Computed values

mBEEF predicts that CdHgSe2 (P4/mmm) has a calculated bandgap energy of 0.00 eV.

PBE0 gives Ba2GeO4 (Ama2) a calculated bandgap energy of 5.99 eV.

DFT-r2SCAN predicts that tetragonal In2LiAgSe4 (#82) has a calculated bandgap energy of 1.28 eV.

HSE06+D3 gives Sb2S2Se (R-3m) (at 3 GPa) a calculated bandgap energy of 0.64 eV. Experimentally, Sb2S2Se (alloy, Pnma) has a band gap of 1.42 eV (film, optical transmission).

revTPSS gives Ca2CN2F2 (P-3m1) a calculated bandgap energy of 4.33 eV.

DFT-HSE06 gives hexagonal Sn3Ag2Sr (#191) a calculated bandgap energy of 0.00 eV.

DD-PBE0 gives monoclinic AlB3N4 (#6) (-1.5% [001] uniaxial strain, lateral dimensions fixed) a calculated bandgap energy of 4.48 eV.

evGW0@r2SCAN predicts that triclinic InAgCl3Br (#1) has a calculated bandgap energy of 5.15 eV.

PBE0+SOC predicts that orthorhombic PdRb2S2 (#71) (+1% strain applied along the [100] axis) has a calculated bandgap energy of 2.95 eV.

DFT-r2SCAN gives monoclinic ordered PdSi0.75Ge0.25 (#6) a calculated bandgap energy of 0.00 eV.

DFT-HSE06 predicts that gamma-Rh2SrAs2 (+3.6% strain applied along the [001] axis) has a calculated bandgap energy of 0.00 eV.

DFT-HSE06 gives trigonal Al3As2Sb (#156) ((0001)-plane biaxial strain: +2%) a calculated bandgap energy of 1.33 eV.

DFT-HSE06 predicts that tetragonal Hf2GeN4 (#122) has a calculated bandgap energy of 2.73 eV.

DFT-r2SCAN gives tetragonal ordered MgS0.5Se0.5 (#122) (-3% (001) biaxial strain, out-of-plane dimension fixed) a calculated bandgap energy of 3.96 eV.

DFT-PBEsol predicts that tetragonal BeS (#136) (+4.5% (001) biaxial strain, out-of-plane dimension fixed) has a calculated bandgap energy of 3.35 eV. Measurements on unstrained BeS (F-43m) find a band gap of 5.5 eV.

DFT-HSE06 gives rhombohedral Hg2Pb2STe3 (#160) a calculated bandgap energy of 0.29 eV.

DFT-PBEsol gives cubic Al4PN3 (#215) a calculated bandgap energy of 0.00 eV.

DFT (LDA) predicts that trigonal TiSn4S4Se6 (#156) has a calculated bandgap energy of 0.24 eV.

DFT-PBEsol gives LaRhGa6 (P4/mmm) a calculated bandgap energy of 0.00 eV.

DFT-PBEsol gives hexagonal Zn2Pd4YCa (#187) a calculated bandgap energy of 0.00 eV.

optPBE-vdW predicts that monoclinic RhNb (#10) has a calculated bandgap energy of 0.00 eV. Experimentally, RhNb (L1_0, P4/mmm) has a band gap of 0 eV (a metal, no gap).

PBEsol+DMFT predicts that tetragonal Co4Mn (#87) has a calculated bandgap energy of 0.00 eV.

mBJ gives tetragonal AlZn2NaS4 (#121) a calculated bandgap energy of 4.06 eV.

DFT-PBEsol predicts that hexagonal PdKCsGe2 (#187) ((10-10)-plane biaxial strain: -1%) has a calculated bandgap energy of 0.34 eV.